We ran r2SCAN meta-GGA on Co2NiAl3 [C2/m, no. 12] (-1.5% biaxial strain in the (001) plane) and found that its calculated band-gap energy is 0.0 eV.
We ran HSE06 hybrid DFT on Mg2LuAg [F-43m, no. 216] and found that its calculated band-gap energy is 0.0 eV.
When RbMgBi [P4/nmm, no. 129] (-2.25% biaxial strain in the (110) plane, other dimensions held) is calculated with HSE06 hybrid DFT, the calculated band-gap energy is 1.0 eV.
We ran HSE06 hybrid DFT on Cu2HgGeS2Se2 [Fmm2, no. 42] (on the lattice of Cu2HgSnS2Se2) and found that its calculated band-gap energy is 0.8 eV.
When CsKIn2O2 [Cm, no. 8] (+1.2% shear strain between [001] and [010]) is calculated with optB88-vdW, the calculated band-gap energy is 0.8 eV.
We ran HSE06 hybrid DFT on VRuNi [P-6m2, no. 187] and found that its calculated band-gap energy is 0.0 eV.
We ran DSH on BaSr3SbBr5 [Imm2] (-2.4% biaxial strain in the (010) plane, other dimensions held) and found that its calculated band-gap energy is 2.8 eV.
When CaCuGe [P4/nmm] is calculated with HSE06 hybrid DFT, the calculated band-gap energy is 0.0 eV.
When Mn3Pt2 [P4/mmm, no. 123] (+1% uniaxial strain along [100]) is calculated with WC (remark: not the ground state; doubtful), the calculated band-gap energy is 0.0 eV.
We ran DFT (PBEsol) on B5P2AsBi2 [C2, no. 5] and found that its calculated band-gap energy is 0.8 eV.
When D03-ordered Fe3Al (+2% biaxial strain in the (001) plane, other dimensions held) is calculated with WC, the calculated band-gap energy is 0.0 eV. Experimentally, unstrained Fe3Al (Fm-3m) has a band gap of 0 eV (metallic, no gap).
We ran HSE06 hybrid DFT on SrZrV2O8 [P-3m1] and found that its calculated band-gap energy is 4.7 eV.
When LaPtGa2Al [Imm2, no. 44] is calculated with HISS+SOC, the calculated band-gap energy is 0.0 eV.
When LiMgAgTe2 [I-4m2, no. 119] is calculated with HSE06 hybrid DFT, the calculated band-gap energy is 1.5 eV.
When Mg2NiAu4 [I4/mmm, no. 139] is calculated with r2SCAN meta-GGA, the calculated band-gap energy is 0.0 eV.
We ran PBEsol0+SOC on SnHg2ZnS4 [I-42m, no. 121] and found that its calculated band-gap energy is 1.7 eV.
We ran HSE06 hybrid DFT on CuInSSe [Cc, no. 9] and found that its calculated band-gap energy is 1.1 eV. As measured, CuInSSe (alloy, I-42d) has a band gap of 1.2 eV.
We ran LDA (VWN) on Y3Zn2Ga [P-3m1, no. 164] and found that its calculated band-gap energy is 0.0 eV.
We ran MN12-L on Fr2CuAgO4 [Amm2, no. 38] (+3% uniaxial strain along [100]) and found that its calculated band-gap energy is 1.6 eV.
When YInGa2N4 [I-4, no. 82] is calculated with r2SCAN+D3(BJ)-ATM, the calculated band-gap energy is 1.7 eV.
When Cs3Ag2Br [P4/mmm, no. 123] (on the lattice of Cs3Ag2I) is calculated with TASK, the calculated band-gap energy is 1.8 eV.
When ScAlO3 [Pm-3m, no. 221] is calculated with HSE06 hybrid DFT, the calculated band-gap energy is 2.9 eV.
We ran HSE06+D3 on CdAt2 [P42/nmc, no. 137] and found that its calculated band-gap energy is 2.2 eV.
When VTaCSe2 [P3m1, no. 156] (+1.5% biaxial strain in the (11-20) plane, other dimensions held) is calculated with vdW-DF-C09, the calculated band-gap energy is 0.0 eV.